GGA-PBEsol gives YScInN3 in P3m1 a bulk elastic modulus of 185 GPa.
PET-MAD-S 1.6 (machine-learned potential) predicts that Nb2CN in P4/nmm (+3% uniaxial strain along [001]) has a mean atomic volume of 11.3 Å³/atom.
GGA-PBE predicts that Al2NP in P3m1 (+1% biaxial strain in the (11-20) plane) has a mean atomic volume of 15.4 Å³/atom.
HSE06@PBE predicts that ZrSnSSe3 in #156 (-1% biaxial strain in the (0001) plane) has a theoretical bandgap of 1.15 eV.
r²SCAN predicts that Hf3TiNb2N6 in #12 (+1.5% uniaxial strain along [001]) has an average DOS within approximately ±0.4 eV of the Fermi level of 0.345 states/eV per atom, a strain energy of 2.658 meV atom⁻¹ and a uniaxial tensile stress (negative in compression) of 5.326 GPa.
GGA-PBEsol gives SnO2 in #152 a D_calc of 5.068 g/cc, a mean nearest-neighbour distance of 1.956 Å, a lattice constant a of 5.230 Å, a c lattice constant of 6.254 Å and a Sn-site bond length averaged over the 4 nearest neighbours of 1.961 Å. Measurements on SnO2 (rutile, P42/mnm) find a density of 6.994 g/cm³.
LDA gives Si2GeSn in #156 (-1.5% uniaxial strain along [11-20]) an average DOS within approximately ±0.2 eV of the Fermi level of 0.082 states/eV per atom, a strain energy of 1.817 meV atom⁻¹ and a uniaxial tensile stress (negative in compression) of -1.579 GPa.
GGA-PBE gives Ba2ZrTiO6 in Amm2 a ΔH_f of -3.22 eV per atom.
HSEsol gives EuSrO2 in #10 (+3.6% uniaxial strain along [001]) a net magnetization of 1.75 μ_B/atom.
PBE+D3(BJ) gives MgHgSeTe in #160 a mean atomic volume of 30.1 Å³/atom.
GGA-PBEsol gives zinc-blende SiGe in F-43m a ΔH_f of 0.03 eV per atom.
GGA-PBEsol predicts that Mg2FeH6 in #225 has a mean atomic volume of 7.1 Å³/atom. As measured, Mg2FeH6 (Fm-3m) has a volume of 7.38 Å³/atom (diffraction).
GGA-PBE predicts that NiSnSe in #198 (-3% biaxial strain in the (111) plane, other dimensions held) has a mean nearest-neighbour distance of 2.438 Å, a minimum distance from Ni to its nearest neighbors of 2.372 Å and a longest Ni–X distance (X = first-shell neighbor) of 2.576 Å.
GGA-PBEsol predicts that WCo3PtNi3 in P-4m2 (-1% uniaxial strain along [110]) has an average DOS within approximately ±0.2 eV of the Fermi level of 1.074 states/eV per atom, a spin polarisation in the vicinity of the Fermi level of -42.80 %, a largest on-site spin moment of 0.905 μB, a strain energy of 1.466 meV atom⁻¹ and a uniaxial tensile stress (negative in compression) of -3.873 GPa.
WC gives V3Co4NiSi4 in Pm a theoretical bandgap of 0.00 eV.
GGA-PBE predicts that Ta3CP2 in #155 has a bulk elastic modulus of 223 GPa.
HSE06@PBE gives perovskite KZnF3 (+2% uniaxial strain along [001]) a theoretical minimum vertical band gap of 7.744 eV.
GGA-PBE gives ReGe2 in #139 a theoretical bandgap of 0.00 eV.
GLLB-SC gives Mo4S4SeTe3 in #8 (+1.6% biaxial strain in the (100) plane, other dimensions held) a theoretical bandgap of 0.19 eV.
GGA-PBEsol gives a 2D sheet of ZrSnSe4 (+1.2% biaxial strain in its plane) an average DOS within approximately ±0.2 eV of the Fermi level of 0.205 states/eV per atom, a strain energy of 2.491 meV atom⁻¹ and an avg. in-plane σ_2D (tension > 0) of 0.800 N/m.
GGA-PBE predicts that Ge2SbAsSe5 in #156 (remark: doubtful: the gap is so narrow that the bands may be inverted) has a m_e* of 0.43 m₀.
GGA-PBEsol gives Cu3TaAs2I2 in #35 (at 6 GPa) a lattice constant a of 7.945 Å, a b lattice parameter of 7.650 Å, a c lattice constant of 5.526 Å, a D_calc of 7.665 g/cc, a mean nearest-neighbour distance of 2.411 Å and a minimum distance from As to its nearest neighbors of 2.337 Å.
GGA-PBEsol gives Ti4VN5 in #166 a lattice constant a of 2.958 Å, a c lattice constant of 36.15 Å, a D_calc of 5.684 g/cc and a mean nearest-neighbour distance of 2.084 Å.
GGA-PBEsol predicts that Zn2SSe in #24 has a ΔH_f of -0.73 eV per atom.
GGA-PBEsol gives WMoSi4 in #3 (-1.6% biaxial strain in the (010) plane) a longest Si–X distance (X = first-shell neighbor) of 2.683 Å and an out-of-plane strain ε_⊥ for the (010) orientation of 0.829 %.
optB86b-vdW predicts that Ti3Co3GeSi2 in P-62m has an average DOS within approximately ±0.2 eV of the Fermi level of 0.760 states/eV per atom.
revPBE gives In in Fm-3m a mean atomic volume of 28.5 Å³/atom. Experimentally, In (I4/mmm) has a volume of 26.14 Å³/atom (diffraction).
GGA-PBEsol predicts that MoGeC2 in #156 has a lattice constant a of 3.188 Å, a c lattice constant of 11.14 Å, a D_calc of 6.522 g/cc, a mean nearest-neighbour distance of 1.977 Å, a minimum distance from Mo to its nearest neighbors of 1.972 Å and a longest Mo–X distance (X = first-shell neighbor) of 2.078 Å.
optB88-vdW gives Hf2Au in #139 a softest optical mode frequency at q = 0 (negative if unstable) of 76.69 cm-1.
PET-OMat-S (machine-learned potential) gives WMo in #65 (-4.5% biaxial strain in the (001) plane) (remark: without LO-TO splitting) a highest Γ-point phonon frequency of 244 cm-1.
r²SCAN predicts that SrSn6N8 in Imm2 has a mean atomic volume of 18.6 Å³/atom.
GFN1-xTB (tight binding) gives BN in P-6m2 a softest optical mode frequency at q = 0 (negative if unstable) of 10.18 cm-1.